## NaCl-type AsSn
PET-OMat-S (machine-learned potential) results
longitudinal speed of sound in a polycrystal: 4.205 km/s
transverse speed of sound in a polycrystal: 2.414 km/s
elastic Debye temperature: 275.4 K
experiment: Debye temperature = 235 K (calorimetric)

## BiRbTl2 (No. 225), +1.6% (001) biaxial strain
LDA results
calculated band gap: 0.0 eV

## Cr2LaO6Y (No. 146)
RPBE results
largest spin moment on one atom: 2.649 μB

## tetragonal PbTiO3 (P4mm), +3% biaxial strain in the (001) plane, other dimensions held
GW (G₀W₀@PBE) results
calculated band gap: 3.3 eV

## scheelite GeHfO4, under uniaxial strain of +2.25% in the [110] direction
PBE results
calculated band gap: 3.9 eV

## CuLi (No. 221)
PBEsol results
density: 4.708 g/cm³

## MgS (No. 225), in the unit cell of MgSe
GW (G₀W₀@PBE) results
calculated smallest direct gap: 3.797 eV

## N2NbV (No. 156)
MACE-MPA-0 (machine-learned potential) results
remark: doubtful: it relaxed to a cell whose proportions differ from the given one's by over 8%
lowest optical phonon at the zone centre (negative if imaginary): 107.6 cm⁻¹

## BN4Sc3 (No. 156)
LAK results
volume: 13 Å³ per atom

## Li4Mg2PbSn (No. 166)
MACE-MPA-0 (machine-learned potential) results
volume: 19 Å³ per atom

## ordered Mg0.25Zn0.75O (No. 8), +1.2% (100) biaxial strain
rigid-ion Morse (force field) results
energy relative to the unstrained cell: 1.639 meV/atom
mean in-plane stress, positive in tension: 1.801 GPa

## BiOBr (Pnma)
r2SCAN+D3(BJ) results
mean electron mass: 0.59 electron masses

## wurtzite BP (No. 186)
PBE0 results
calculated smallest direct gap: 4.342 eV
experiment: BP (F-43m): smallest direct gap = 4.25 eV (film, photo- and electroreflectance)

## AgF6Li2 (No. 65)
SevenNet-0 (machine-learned potential) results
remark: without LO-TO splitting
top optical phonon: 441 cm⁻¹

## NiFe (Pm-3m)
PBEsol results
net moment: 1.7 μB per atom
experiment: NiFe (alloy, Fm-3m): saturation moment per atom = 1.64 μB (magnetic induction)

## AuInMnZr (No. 99), +3% (110) biaxial strain
PBE results
strain normal to the (110) plane: -2.061 %

## InSe, sheet, +1.2% biaxial strain in its plane
vdW-DF-C09 results
mean electron mass: 0.18 electron masses

## pyrite-type RuS2 (No. 205)
r2SCAN results
volume: 15 Å³ per atom
experiment: volume = 14.72 Å³/atom (diffraction)

## LiNaO2V (No. 6)
rSCAN results
remark: doubtful: it includes the strain energy of another functional's geometry
energy of formation: -2.0 eV per atom

## CsTiBr3 (P63/mmc), +3% biaxial strain in the (0001) plane
LDA results
density of states within about 0.2 eV of the Fermi level: 0.514 states/eV per atom
spin polarisation near the Fermi level: 68.28 %

## Cl6K2W (No. 225), +1% biaxial strain in (001), no Poisson relaxation
r2SCAN results
calculated band gap: 0.0 eV

## CrF7K2Mg (No. 74)
PBE+U results
volume: 15 Å³ per atom

## HfSSe (C2/m), +3.6% shear strain between [010] and [100]
PBE+D3(BJ) results
hole mass (harmonic mean over directions): 0.275 m_e
energy relative to the unstrained cell: 1.642 meV/atom
shear stress: 0.648 GPa

## zincblende AsIn (No. 216), +3% (110) biaxial strain
SevenNet-l3i5 (machine-learned potential) results
volume: 31 Å³ per atom
experiment: unstrained AsIn (F-43m): volume = 27.79 Å³/atom (diffraction)